Calculated properties

| compound | space group | system | method | remark | result | observed |
|---|---|---|---|---|---|---|
| orthorhombic Lu₃GaInN₅ | Imm2 | - | PBEsol | - | formation energy -1.1 eV/atom | - |
| LiCd2GaS4 | I-42m | - | LDA | without LO-TO splitting | highest zone-center phonon 374 cm-1 | - |
| rhombohedral ordered In₀.₅Al₀.₅P₀.₇₅Sb₀.₂₅ | R3m | - | LDA | - | formation energy -0.3 eV/atom | - |
| HgMg2ZnSeTe3 | Amm2 | - | HSE06 | - | formation energy -0.8 eV/atom | - |
| cubic Al₃Sn | Pm3̄m | - | PBEsol+D3(BJ) | doubtful | mean Fermi velocity 10.62 10⁵ m/s | - |
| cubic Ba₂OsH₆ | Fm3̄m | - | PET-OMat-S (machine-learned potential) | - | volume 15 Å³/atom | - |
| SnSb2Se2Te2 | R3m | - | vdW-DF2 | - | formation energy -0.2 eV/atom | - |
| tetragonal ordered Ta₀.₇₅Nb₀.₂₅Rh | I4/mmm | - | HSE06 | without LO-TO splitting | highest zone-center phonon 233 cm-1 | - |
| orthorhombic ordered Mg₀.₅Zn₀.₅S₀.₇₅Te₀.₂₅ | Amm2 | 4 GPa | r2SCAN | - | lowest optical phonon at the zone centre (negative if imaginary) 46.24 cm⁻¹; mean electronic relative permittivity 5.102; long-wavelength refractive index (mean over directions) 2.259 | - |
| rhombohedral SrCO₃ | R3m | - | BEEF-vdW | - | elastic constant C13 24.33 GPa; elastic constant C33 49.17 GPa; elastic constant C44 19.34 GPa; Poisson's ratio (Hill average) 0.257; longitudinal speed of sound in a polycrystal 4.845 km/s; transverse speed of sound in a polycrystal 2.772 km/s | SrCO3 (Pnma): longitudinal speed of sound = 5.3 km/s (isotropic average from Brillouin elastic constants), transverse speed of sound = 2.8 km/s (isotropic average from Brillouin elastic constants) |
| trigonal AlAu | P3̄m1 | 4/4 superlattice | WC | doubtful | density of states within about 0.4 eV of the Fermi level 0.318 states/eV per atom | - |
| rhombohedral ordered Sn₀.₆Ge₀.₂Si₀.₂ | R3m | +1.8% [11̄00]/[0001] shear strain | PBEsol | without LO-TO splitting | highest zone-center phonon 353 cm-1 | - |
| tetragonal ordered In₀.₂₅Ga₀.₅Al₀.₂₅As | P4̄2m | - | vdW-DF3-opt1 | - | volume 24 Å³/atom | - |
| tetragonal LiCdPO₄ | I4̄ | - | GW (G₀W₀@r2SCAN) | - | theoretical smallest direct gap 6.792 eV | - |
| BaMgCu | P-6m2 | - | r2SCAN | - | density of states within about 0.2 eV of the Fermi level 0.668 states/eV per atom; mean Fermi velocity 4.956 10⁵ m/s; Drude plasma energy (mean over directions) 4.197 eV; Drude plasma energy (in the basal plane) 4.532 eV; Drude plasma energy (along c) 3.428 eV; resistivity times mean free path, ρλ (mean over directions) 18.10 10⁻¹⁶ Ω m² | - |
| tetragonal ordered W₀.₅Mo₀.₅Ge₀.₂₅Si₁.₇₅ | P4mm | - | r2SCAN | - | lattice constant a 3.221 Å; lattice constant c 15.72 Å; density 8.437 g/cm³; mean distance to the nearest neighbour 2.589 Å | - |